C18H10Cl2N2O4 (P21/c): theory against experiment

Volume. Experiment gives 10.73 Å³/atom (305 K, diffraction) and 10.73 Å³/atom (300 K, diffraction). Calculations give 10.13 Å³/atom with PET-MAD-S 1.6+D3(BJ) (machine-learned potential), 10.19 Å³/atom with PET-OMat-S+D3(BJ) (machine-learned potential), 10.45 Å³/atom with optPBE-vdW, 9.586 Å³/atom with SCAN+rVV10, 9.871 Å³/atom with PET-OMAD-S+D3(BJ) (machine-learned potential), 9.852 Å³/atom with r2SCAN+rVV10, 11.4 Å³/atom with BEEF-vdW, 9.974 Å³/atom with r2SCAN+D3(BJ) and 10.11 Å³/atom with rVV10.